First-principles data

YbLa2O4I [P4/mmm], ε_biax = +3% in the (001) plane, all other strains zero; HSE (remark: 4f levels left out); calculated minimum direct band gap: 4.027 eV; ΔE vs. the undeformed cell: 22.00 meV atom⁻¹; mean in-plane stress (negative in compression): 5.803 GPa
K2Li2HfS4 [C2/m], +3.38% shear deformation between [010] and [001]; HSE; calculated minimum direct band gap: 2.464 eV; ΔE vs. the undeformed cell: 1.087 meV atom⁻¹; shear stress component: 0.477 GPa
ordered Sc0.5In0.5N [P3m1], -1.2% uniaxial strain parallel to [0001]; WC; electron effective mass m*: 0.19 m0
Co2AgCuAl6 [P3m1], pressure: 6 GPa; r²SCAN; relative volume change: -4.204 %
CrAl [Fd-3m]; mBEEF; maximum site-projected spin moment: 3.008 Bohr magnetons
ordered Ga0.5Al0.5P0.5Sb0.5 [P3m1]; PET-MAD-S 1.6 (machine-learned potential); bulk modulus: 60 GPa
ordered PbS0.75Te0.25 [C2/m], -0.75% uniaxial strain parallel to [100]; HSE; calculated minimum direct band gap: 0.970 eV; ΔE vs. the undeformed cell: 0.274 meV atom⁻¹; uniaxial tensile stress (negative in compression): -0.382 GPa
C24H16F4I2N2 [P-1]; MS-PBEl; calculated electronic band gap: 3.4 eV
NbPt2S4Se2 [C2/m], pressure: 6 GPa; r2SCAN+D3(BJ); mean atomic volume: 18 Å^3/atom
FeCoB2 [Pmc21]; GGA-PBEsol (remark: doubtful: the average over energy may be far from the value at the Fermi level itself, and can even change the other way); N(E) within ~0.2 eV of EF: 0.576 states/eV per atom
ordered YNi4Si0.5Ge0.5 [Immm], +2% (001) biaxial strain; PET-MAD-S 1.6 (machine-learned potential); mean atomic volume: 14 Å^3/atom
CrCoPt2 [P4/mmm], +3% biaxial strain in the (001) plane; HSE (remark: doubtful: the cells may be in different spin or electronic states, so their differences needn't come from the stated change); mean atomic volume: 15 Å^3/atom; vs lab value: unstrained CrCoPt2 (P4/mmm): volume = 13.66 Å³/atom (diffraction)
ordered Zn0.2Hg0.8S0.8Se0.2 [P1]; PET-OMat-S (machine-learned potential); lowest zone-center optical phonon frequency (negative if imaginary): 27.35 1/cm
alpha-B [R-3m], +0.8% (11-20) biaxial strain; HSE; a-axis lattice constant: 4.904 Å; c-axis lattice parameter: 12.60 Å; ρ_calc: 2.476 g/cm^3; mean nearest-neighbour distance: 1.723 Å; shortest bond length from B to its first coordination sphere: 1.676 Å; longest B–neighbour distance in the first coordination sphere: 2.019 Å; vs lab value: B (β-rhombohedral, R-3m): density = 2.34 g/cm³ (grown with N2, under 0.2 wt% N); unstrained B (α-rhombohedral, R-3m): a = 4.91, c = 12.57 Å
SrNb2O6 [P-31m]; r²SCAN; mean atomic volume: 14 Å^3/atom; vs lab value: SrNb2O6 (P21/c): volume = 13.18 Å³/atom (diffraction)
Zr5Si2C3 [R-3m], in the Zr5Ga2C3 lattice; GGA-PBEsol; elastic stiffness constant C44: 106.5 GPa; Poisson's ratio (Voigt–Reuss–Hill average): 0.206; polycrystalline longitudinal sound velocity: 6.918 km/s; S-wave velocity of the polycrystalline material: 4.210 km/s; θD^el: 551.1 K
AgCu [P4/mmm], +1% uniaxial strain along [100]; BEEF-vdW; mean atomic volume: 16 Å^3/atom
AgH4WNS4 [I-4]; DFT-LDA; directionally averaged hole effective mass (harmonic mean): 1.283 m0
Sn3Se4 [Pbam]; mBEEF; calculated electronic band gap: 0.0 eV
NpSbS [P4/nmm]; GGA-PBEsol; calculated electronic band gap: 0.0 eV
Ga7P3As4 [R3m]; MACE-MPA-0 (machine-learned potential); elastic stiffness constant C44: 34.64 GPa; Poisson's ratio (Voigt–Reuss–Hill average): 0.274; empirically predicted hardness HV: 5.857 GPa; polycrystalline longitudinal sound velocity: 5.173 km/s; S-wave velocity of the polycrystalline material: 2.885 km/s; θD^el: 339.2 K
MgZn2InGaO6 [Pm], +1.5% biaxial strain in the (001) plane; r²SCAN; calculated minimum direct band gap: 1.326 eV
Zn3In2Se6 [R3]; HSE; calculated minimum direct band gap: 1.907 eV; directionally averaged hole effective mass (harmonic mean): 0.417 m0
Ge3In2Te6 [R-3m]; TASK; N(E) within ~0.4 eV of EF: 0.179 states/eV per atom
B7N5P2 [I-4m2]; PET-MAD-S 1.6 (machine-learned potential); elastic stiffness constant C44: 311.1 GPa; Poisson's ratio (Voigt–Reuss–Hill average): 0.169; empirically predicted hardness HV: 34.08 GPa; polycrystalline longitudinal sound velocity: 12.95 km/s; S-wave velocity of the polycrystalline material: 8.174 km/s; θD^el: 1381 K
ordered In0.5Ga0.25Al0.25N [Amm2], -0.5% uniaxial strain parallel to [100]; HSE06+BSE; median optical excitation energy: 6.195 eV
Hf2FeCo [P4/mmm]; SCAN; N(E) within ~0.2 eV of EF: 0.462 states/eV per atom; mean carrier speed at the Fermi energy: 4.999 10⁵ m/s; spin polarization around the Fermi energy: 53.77 %; maximum site-projected spin moment: 1.240 Bohr magnetons
ordered IrAl0.5In0.5O4 [P-1]; GGA-PBEsol; mean atomic volume: 11 Å^3/atom
ilmenite CdSnO3 [R-3], +2% uniaxial strain parallel to [11-20]; HSE; c-axis lattice parameter: 14.99 Å; ρ_calc: 7.096 g/cm^3; mean nearest-neighbour distance: 2.084 Å; shortest bond length from Cd to its first coordination sphere: 2.221 Å; longest Cd–neighbour distance in the first coordination sphere: 2.513 Å; mean transverse strain ε_trans: -0.685 %; vs lab value: unstrained CdSnO3 (ilmenite, R-3): a = 5.453, c = 14.96 Å (298 K); unstrained CdSnO3 (perovskite type, Pnma): density = 7.615 g/cm³ (X-ray cell volume)
MgScCuZn [P-43m]; SCAN (remark: doubtful: it includes the strain energy of another functional's geometry); enthalpy of formation: -0.3 eV per atom
C4H12Si [Pnma], pressure: 4 GPa; non-SCC DFTB+LJ (tight binding) (remark: doubtful); electron effective mass m*: 6.89 m0
PbHg3S4 [P-43m]; GGA-PBEsol; elastic stiffness constant C44: 7.78 GPa; Poisson's ratio (Voigt–Reuss–Hill average): 0.435; polycrystalline longitudinal sound velocity: 2.978 km/s; S-wave velocity of the polycrystalline material: 1.011 km/s; θD^el: 113.3 K